DFT results

## ZrCu3NiGa (R3m)
DFT (r2SCAN) results
average volume per atom: 13.4 A^3/atom

## hcp zinc
DFT (LDA) results
average volume per atom: 12.7 A^3/atom
measured: volume 15.21 Å³/atom (diffraction)

## Co3Si (Pm-3m)
HISS results
average volume per atom: 11.6 A^3/atom

## chalcopyrite silver aluminum telluride
SCAN results
average volume per atom: 30.2 A^3/atom
measured: volume 29.31 Å³/atom (diffraction)